Formula & Symmetry & System & Method & Result & observed \\
\hline
Pb2Pd3As & R-3m & - & PBE & a-axis lattice constant 5.886 Å; c-axis length 11.96 Å & - \\
GaAlN2 & P3m1 & Si(Al) center (site 3 of 3), 11.1% Si & r2SCAN & a-axis lattice constant 3.146 Å; c-axis length 15.38 Å; mean dopant-site bond length (CN = 4) 1.786 Å; lattice volume change on a per-atom basis 0.664 % & - \\
NbCo6Ge6 & P6/mmm & - & PBEsol & a-axis lattice constant 4.954 Å; c-axis length 7.659 Å; crystallographic density Dx 8.999 g/cc; ⟨dNN⟩ 2.421 Å; minimum distance between any two atoms 2.384 Å & - \\
HfTiB2 & Pmn2_1 & - & PBEsol & a-axis lattice constant 3.123 Å; b lattice parameter 6.268 Å; c-axis length 4.730 Å; crystallographic density Dx 8.896 g/cc; ⟨dNN⟩ 2.121 Å; minimum distance between any two atoms 1.842 Å & - \\
Sn4S3Se2Te3 & Pm & Br substituting for Se (site 1 of 2), 1 in 4 & PBE+D3(BJ) & a-axis lattice constant 6.726 Å; b lattice parameter 3.900 Å; c-axis length 12.34 Å; mean dopant-site bond length (CN = 3) 2.943 Å; lattice volume change on a per-atom basis 1.724 % & - \\
Li6NiCl8 & Fm-3m & - & PBE & a-axis lattice constant 10.27 Å & a = 10.235 Å (powder, X-ray diffraction) \\
GeSi2N4 & P21/m & O substituting for N (site 3 of 4), 1 in 16 & PBEsol & a-axis lattice constant 7.804 Å; b lattice parameter 2.955 Å; c-axis length 7.822 Å; mean dopant-site bond length (CN = 3) 1.879 Å; lattice volume change on a per-atom basis 1.282 % & - \\
gamma-Ba4Ta2O9 & P6_3/m & Mo(Ta) center, 1 in 4 & PBEsol & a-axis lattice constant 6.035 Å; c-axis length 16.37 Å; mean dopant-site bond length (CN = 3) 1.863 Å; lattice volume change on a per-atom basis -0.846 % & - \\
SnGeO4 & Cmmm & Al substituting for Ge, 1 in 4 & PBEsol & a-axis lattice constant 6.471 Å; b lattice parameter 6.551 Å; c-axis length 3.053 Å; mean dopant-site bond length (CN = 6) 1.938 Å; lattice volume change on a per-atom basis 0.069 % & - \\
NaGdO2 & I41/amd & - & PBE & a-axis lattice constant 4.680 Å; c-axis length 10.62 Å; crystallographic density Dx 6.059 g/cc; ⟨dNN⟩ 2.343 Å; minimum distance between any two atoms 2.337 Å & a = 4.66, c = 10.52 Å (tetragonal α-LiFeO2 structure) \\
WMoO6 & P4mm & N(O) center (next to 1 W), 16.7% N & PBEsol & a-axis lattice constant 5.325 Å; c-axis length 3.986 Å; mean separation between the doped site and its nearest neighbour (NN) 1.803 Å; lattice volume change on a per-atom basis 1.371 % & - \\
InGaNAs & P3m1 & - & PBEsol & a-axis lattice constant 3.749 Å; c-axis length 12.43 Å & - \\
Zn2SeTe & P3m1 & - & PBE & a-axis lattice constant 4.211 Å; c-axis length 20.74 Å & - \\
A15 Cr3Ge & - & - & PBEsol & a-axis lattice constant 4.528 Å & a = 4.61 Å (cubic) \\
rhombohedral graphite (C) & R-3m & N(C) center, 3.12% N & r2SCAN+rVV10 & a-axis lattice constant 2.453 Å; c-axis length 9.934 Å; mean dopant-site bond length (CN = 3) 1.407 Å; lattice volume change on a per-atom basis -1.290 % & - \\
GeSb2SeTe3 & R3m & - & rev-vdW-DF2 & a-axis lattice constant 4.219 Å; c-axis length 40.74 Å; crystallographic density Dx 6.171 g/cc; ⟨dNN⟩ 2.954 Å; average spacing between neighboring layers 13.58 Å & - \\